Computed values

BiSbSe₂Te [No. 166] / SevenNet-0+D3(BJ) (machine-learned potential) / energy of formation: -0.29 eV per atom
skippenite (Bi₂Se₂Te) [No. 166] / PBE+D3(BJ) / energy of formation: -0.31 eV per atom [experiment: formation enthalpy = -128 kJ/mol]
SnSiC₂ [No. 122] / GGA-PBE / energy of formation: 0.28 eV per atom
Cd₅Se₂Te₃ [No. 119] / r2SCAN+D4 (remark: doubtful: it includes the strain energy of another functional's geometry) / energy of formation: -0.61 eV per atom
ZrTiTe₄ [No. 10] / MACE-MPA-0 (machine-learned potential) (remark: doubtful: it includes the strain energy of another functional's geometry) / energy of formation: -0.78 eV per atom
PtSeTe [No. 156] / LDA (remark: doubtful: it includes the strain energy of another functional's geometry) / energy of formation: -0.36 eV per atom
InB₂Al₃N₆ [No. 1] / PET-OMat-S (machine-learned potential) / energy of formation: -0.93 eV per atom
LaYTe₆ [No. 38] / LDA / energy of formation: -1.04 eV per atom
1T-tantalum disulfide / rev-vdW-DF2 (remark: doubtful: it includes the strain energy of another functional's geometry) / energy of formation: -1.18 eV per atom [experiment: TaS2 (P63/mmc): formation enthalpy = -354 kJ/mol (powder, Kubaschewski's thermochemical tables)]
wurtzite zinc sulfide / PET-OMat-S (machine-learned potential) / energy of formation: -0.82 eV per atom [experiment: ZnS (sphalerite, F-43m): formation enthalpy = -202.9 kJ/mol (298 K)]
BiSbSeTe2 [C2/m], sheet, 1 layer / PET-OMat-S+D3(BJ) (machine-learned potential) / energy of formation: -0.18 eV per atom
WSSe [R3m], sheet, 1 layer / PBEsol+D3(BJ)-ATM / energy of formation: -0.66 eV per atom
Ga₃PAs₂ [No. 44] / r²SCAN / energy of formation: -0.48 eV per atom
nickel monoboride (NiB) [No. 62] / PET-OMat-S (machine-learned potential) / energy of formation: -0.22 eV per atom [experiment: NiB (Cmcm): formation enthalpy = -0.2384 eV/atom (quoted from thermochemical reference data)]
La₂Ni₄Zn₃Ge₃ [No. 191] / GGA-PBEsol / energy of formation: -0.45 eV per atom
MgIn₂TiN₄ [No. 187] / GGA-PBE / energy of formation: -0.37 eV per atom
WMo₃N₄ [No. 187] / revPBE (remark: doubtful: it includes the strain energy of another functional's geometry) / energy of formation: -0.22 eV per atom
BeBrCl [No. 46] / PBE+D3(BJ) / energy of formation: -1.33 eV per atom
HfNb₃O₈ [No. 47] / r²SCAN (remark: doubtful: it includes the strain energy of another functional's geometry) / energy of formation: -2.91 eV per atom
HfPtS₂Se₂ [No. 6] / rev-vdW-DF2 / energy of formation: -0.92 eV per atom
Sn₂GeSeTe₂ [No. 156] / GGA-PBEsol / energy of formation: -0.26 eV per atom
boron nitride (BN) [No. 187] / SCAN (remark: doubtful: it includes the strain energy of another functional's geometry) / energy of formation: -1.45 eV per atom [experiment: BN (hexagonal, P63/mmc): formation enthalpy = -60.7 kcal/mol (298 K, combustion calorimetry)]
GaAlAsSb [No. 156] / GGA-PBE / energy of formation: -0.22 eV per atom
delta′-dititanium nitride / GGA-PBE (remark: doubtful: it includes the strain energy of another functional's geometry) / energy of formation: -1.32 eV per atom [experiment: Ti2N (P42/mnm): formation enthalpy = -397.4 kJ/mol (handbook value quoted as experimental)]
InAlCTe [No. 160] / GGA-PBE (remark: doubtful: it includes the strain energy of another functional's geometry) / energy of formation: 0.34 eV per atom
B₆N₃AsP₂ [No. 157] / revPBE / energy of formation: -0.01 eV per atom
ZrTi₂SnS₈ [No. 6], isolated sheet, layer number N = 1 / PET-MAD-S 1.6 (machine-learned potential) (remark: doubtful: it includes the strain energy of another functional's geometry) / energy of formation: -1.30 eV per atom
Be₃ZnSTe₂Se [No. 8] / r2SCAN+rVV10 / energy of formation: -0.69 eV per atom
WMoC [No. 14] / PET-MAD-S 1.6 (machine-learned potential) / energy of formation: -0.10 eV per atom
W₄S₃Se₂Te₃ [No. 6] / r²SCAN (remark: doubtful: it includes the strain energy of another functional's geometry) / energy of formation: -0.47 eV per atom
CdInAlO₄ [No. 74] / GGA-PBE / energy of formation: -1.91 eV per atom
Sb4AsTe4Br [Cm], sheet, 1 layer / PBE+D3(BJ) / energy of formation: -0.05 eV per atom